{"compound": "CaSrPb2S4", "space_group": "P2/m", "method": "PET-MAD-S 1.6 (machine-learned potential)", "volume [Å³/atom]": 26.2}
{"compound": "C2Cl2FNS", "space_group": "P212121", "system": "+1.2% biaxial strain in the (001) plane", "method": "HSE06+D3", "volume [Å³/atom]": 21.2, "measured": "unstrained C2Cl2FNS (P212121): volume 20.56 Å³/atom (193 K, diffraction)"}
{"compound": "WS2", "space_group": "P-6m2", "system": "biaxial ε∥ = +0.75%, (0001) plane", "method": "HSE06+D3", "volume [Å³/atom]": 18.7, "measured": "unstrained WS2 (R3m): volume 17.74 Å³/atom (diffraction)"}
{"compound": "NiPtCo5Fe5", "space_group": "Imm2", "system": "biaxial ε∥ = -0.5%, (001) plane", "method": "EAM (force field)", "volume [Å³/atom]": 11.3}
{"compound": "Sb2O2Se", "space_group": "Immm", "system": "at 2 GPa", "method": "DFT-PBEsol", "volume [Å³/atom]": 20.1}
{"compound": "Hf3Pt5", "space_group": "Pbam", "method": "PET-OMAD-S (machine-learned potential)", "volume [Å³/atom]": 17.1}
{"compound": "CuAlSeTe", "space_group": "R3m", "method": "PET-OMat-S (machine-learned potential)", "volume [Å³/atom]": 25.4}
{"compound": "Sr2Ca2Sb2Se", "space_group": "I4/mmm", "method": "DFT-r2SCAN", "volume [Å³/atom]": 35.0}